Simulation summary

## cobalt iridium silicide CoIr₂Si₆ (I4/mmm, #139)
DFT (PBE) results
lowest zone-center optical phonon frequency (negative if imaginary): 87.68 cm-1

## PbHfSrBaO₆ (F4̄3m, #216)
DFT (PBE) results
remark: doubtful: it includes the strain energy of another functional's geometry
E_f: -2.5 eV atom⁻¹

## Ni (Fm-3m)
r2SCAN meta-GGA results
volume per atom: 11 Å^3/atom
expt.: volume = 10.94 Å³/atom (293 K, diffraction)

## NiAuSn8 (C222), +4.5% uniaxial strain along [001]
DFT (PBE) results
largest Au–ligand distance in the first coordination shell: 2.969 Å
average Poisson strain: -0.911 %

## Zn3SSeTe (P3m1), -0.75% biaxial strain in the (0001) plane
PBE+D3(BJ) results
CBM effective mass: 0.11 m_0

## intermetallic Lu₁₂Ni₂In₃ (I4/mmm, #139)
DFT (PBE) results
total magnetic moment per atom: 0.0 μB per atom

## Mg2GeO4 (P-3m1), +0.5% biaxial strain in the (0001) plane
HSE06@PBE results
computed E_g: 5.1 eV
expt.: Mg2GeO4 (spinel, Fd-3m): optical gap = 5.1 eV (film, spectroscopic ellipsometry)

## ordered Mg₀.₅Zn₀.₅O (P3m1, #156), P3m1 ordering, 38% unlike pairs
r2SCAN meta-GGA results
remark: doubtful: it includes the strain energy of another functional's geometry
E_f: -2.3 eV atom⁻¹